First-principles data

Crystal & Space group & System & Functional & Atomic volume [Å³/atom] & observed \\
\hline
MnV$_{3}$Hf$_{2}$ & R-3m & - & r2SCAN+rVV10 & 15 & - \\
Ca$_{2}$Ba$_{2}$Li$_{4}$SbAs$_{3}$ & Cm & - & r2SCAN meta-GGA & 25 & - \\
GaKGeS$_{4}$ & I-4 & - & DFT-LDA & 24 & - \\
NiRu$_{2}$Mo & P-6m2 & - & r2SCAN+rVV10 & 13 & - \\
L12 Rh$_{3}$Nb & - & - & GGA-PBEsol & 14 & volume = 14.43 Å³/atom (diffraction) \\
B3 beryllium telluride & - & - & DFT-LDA & 21 & - \\
CoAsS4 & C2/m & - & vdW-DF2 & 21 & - \\
BiGa$_{2}$PO$_{8}$ & Cmmm & - & DFT-LDA & 10 & - \\
Zn$_{2}$NiCo & P4/mmm & - & HSE06 hybrid DFT & 12 & - \\
PbSi$_{5}$ & C2/m & -1.2% biaxial strain parallel to (001) & DFT-LDA & 22 & - \\
Mo$_{2}$NbHf & P4/mmm & - & GGA-PBEsol & 17 & - \\
WVSi$_{2}$C$_{4}$ & P3m1 & - & GGA-PBEsol & 11 & - \\
Ag2HgSnS3Se & Cm & -1% uniaxial strain along [010] & AM05 & 25 & - \\
AlIn$_{3}$SbAs$_{3}$ & Cm & - & vdW-DF & 31 & - \\
PtWZr$_{6}$ & I4/mmm & -0.8% strain applied along the [110] axis & GGA-PBEsol & 20 & - \\
molybdenum monophosphide & I4$_{1}$md & - & BEEF-vdW & 15 & MoP (P-6m2): volume = 14.35 Å³/atom (diffraction) \\
Nb$_{3}$TaCN & Cm & - & r2SCAN meta-GGA & 14 & - \\
Cu2In2STeSe2 & C2 & - & DFT-LDA & 24 & - \\
B11 TiAg & P4/nmm & +1.6% uniaxial strain along [110] & SCAN & 17 & unstrained TiAg (P4/mmm): volume = 17.17 Å³/atom (diffraction) \\
AgYSSe & R-3m & - & rMS-RPBEl & 24 & - \\
Cu2InAlSe3S & P1 & - & SevenNet-0 (machine-learned potential) & 23 & - \\
BiTeSe & C2/m & - & PET-OMAD-S (machine-learned potential) & 30 & - \\
TiRhCuSn & F-43m & - & TPSSh & 15 & - \\
Ag$_{2}$CS$_{3}$ & P2$_{1}$/m & - & vdW-DF2 & 23 & - \\